Measurements on Sn3Th (Pm-3m) find a volume of 26.31 Å³/atom (diffraction). When AuCu3-type Sn3Th (No. 221) is calculated with r2SCAN+rVV10, the average volume per atom is 26.3 Å3/atom.
We ran DFT-r2SCAN on Mg3Cd3O2 (P-3m1) and found that its calculated density is 6.05 g cm⁻³, its cohesive energy of the solid is 3.10 eV per atom and its total DOS at the Fermi energy is 0.177 per eV per atom.
We ran DFT-PBE on Mg4SrBa (No. 186) and found that its magnetic moment is 0.00 Bohr magnetons per atom.
When CuSi2P3 (No. 44) is calculated with DFT-r2SCAN, the ΔHf is -0.27 eV per atom.
When Ir6Sc2C (No. 225) is calculated with r2SCAN+rVV10, the ΔHf is -0.67 eV per atom.
We ran DFT-r2SCAN on Na3Pb2La3Se8 (C222) (temperature: 300, doping: 18) and found that its conductivity mass m_cond at 300 K and an electron density of 10¹⁸/cm³ is 0.34 m_0, its Nv*K* (n-type, n = 10¹⁸ cm⁻³, T = 300 K) is 2.6, its n-type PF_max (300 K, τ = 10 fs) is 9.5 μW/(cm K²), its best-axis power factor S²σ at optimal electron doping at 300 K for a relaxation time of 10 fs is 14.8 μW/(cm K²), its n-type power factor anisotropy at 300 K (best-axis peak over worst-axis value at the same doping) is 88.2 and its inertial effective mass at 300 K for hole doping of 10¹⁸ cm⁻³ is 0.38 m_0.
When Bi3Na2K (No. 47) is calculated with r2SCAN+rVV10, the width of the transparency window above the lowest plasmon is 0.14 eV, the width of the photon-energy range with indefinite permittivity is 2.18 eV, the metric chroma (C*) is 1, the L* colour parameter is 84, the redness (a*) is 0.00 and the colour coordinate b* is 0.00.
We ran DFT-r2SCAN on La2O5C (No. 63) and found that its calculated density is 5.33 g cm⁻³, its formation energy ΔEcp relative to the most competing phases is 22 meV per atom and its cohesive energy of the solid is 6.74 eV per atom.
We ran r2SCAN, of the electrons alone on GeNCl (No. 59) and found that its refractive index anisotropy (Δn) is 0.300 and its n is 2.178.
When Pd2MgNa (No. 123) is calculated with DFT-r2SCAN, the calculated density is 6.35 g cm⁻³, the formation energy ΔEcp relative to the most competing phases is 39 meV per atom, the cohesive energy of the solid is 3.15 eV per atom and the total DOS at the Fermi energy is 0.22 per eV per atom.
When Lu3H2O3I (No. 160) is calculated with r2SCAN+D3, the ΔHf is -2.54 eV per atom.
We ran PBEsol, fully quasi-harmonic on Hf4AgN3 (No. 166) and found that its mean linear thermal expansion coefficient at 300 K (full QHA, PBEsol) is 7.4 ppm/K.
We ran r2SCAN+rVV10 on Bi2MgLi2 (No. 164) and found that its calculated band gap is 0.00 eV.
We ran DFT-r2SCAN on K2NaBF6 (Fm-3m) (remark: without LO-TO splitting) and found that its maximum zone-center phonon frequency (no LO-TO splitting) is 600 cm^-1.
When Ti2ZrS6 (No. 12) is calculated with r2SCAN+D4, the average volume per atom is 20.7 Å3/atom.
We ran DFT-PBEsol on TlHg3 (No. 221) and found that its mean linear thermal expansion coefficient at 300 K (full QHA, PBEsol) is 86.9 ppm/K, its PBEsol thermal expansion mode cancellation ratio −α_neg/α_pos at 300 K is 0.0 % and its adiabatic compression heating coefficient at 300 K calculated with PBEsol is 22.6 K/GPa.
As measured, KSnF3 (P-1) has a volume of 19.00 Å³/atom (293 K, diffraction). We ran DFT-r2SCAN on KSnF3 (Imm2) and found that its average volume per atom is 18.9 Å3/atom.
When InNi3H (No. 221) is calculated with DFT-r2SCAN, the calculated density is 9.35 g cm⁻³, the formation energy ΔEcp relative to the most competing phases is -38 meV per atom, the cohesive energy of the solid is 3.88 eV per atom and the total DOS at the Fermi energy is 0.19 per eV per atom.
We ran DFT (LDA) on ZrSc2O5 (No. 2) and found that its magnetic moment is 0.00 Bohr magnetons per atom.
We ran r2SCAN+rVV10 on Ir3ScB4 (No. 176) and found that its calculated density is 12.92 g cm⁻³, its formation energy ΔEcp relative to the most competing phases is -53 meV per atom, its cohesive energy of the solid is 7.15 eV per atom and its total DOS at the Fermi energy is 0.11 per eV per atom.
We ran r2SCAN+rVV10 on As2O2S (No. 18) and found that its average volume per atom is 18.7 Å3/atom.
We ran DFT-r2SCAN on K4OCl2 (No. 139) and found that its average volume per atom is 29.4 Å3/atom.
When CuScC2N4 (No. 166) is calculated with r2SCAN+D4, the calculated density is 3.05 g cm⁻³ and the formation energy ΔEcp relative to the most competing phases is 144 meV per atom.
When RhLaSi3 (No. 107) is calculated with DFT-r2SCAN, the average volume per atom is 18.0 Å3/atom.
We ran r2SCAN with independent particles and G0W0's gap, at 315 nm on hexagonal La2O2S (No. 164) and found that its Δn at 315 nm (for hν < direct Eg) is 0.018 and its n at 315 nm (for ħω < direct Eg) is 2.25.
When Ba2CdWO6 (C2/m) is calculated with a calculation of effective masses (r2SCAN on HSE06's structure, without spin-orbit coupling), the average hole effective mass (r2SCAN) is 1.00 m_0, the m*_DOS,e is 3.13 m_0, the minimum directional electron effective mass is 1.86 m_0, the electron effective mass in the heaviest direction is 2.20 m_0, the interband spacing to the next-higher band at the electron band edge is 0.53 eV and the hole DOS mass is 6.92 m_0.
When OsTi3Na4O12 (No. 7) is calculated with r2SCAN, of the electrons alone, at long wavelengths, the n is 2.958 and the refractive index anisotropy (Δn) is 0.024.
When Ca2ZnWN4 (P21/m) is calculated with DFT-r2SCAN, the average volume per atom is 13.5 Å3/atom.
When SnMgBa (No. 129) is calculated with DFT (LDA), the calculated density is 5.04 g cm⁻³ and the total DOS at the Fermi energy is 0.12 per eV per atom.
We ran r2SCAN, from the optical spectrum on Ga3Pd5 (No. 65) and found that its ħω_p (Drude) is 4.73 eV.
When Ti2CoLiO6 (No. 146) is calculated with r2SCAN+rVV10, the ΔHf is -2.69 eV per atom.
We ran DFT-r2SCAN on Sn2HgCaO6 (No. 31) and found that its shear modulus is 80 GPa and its modulus of elasticity in tension is 208 GPa.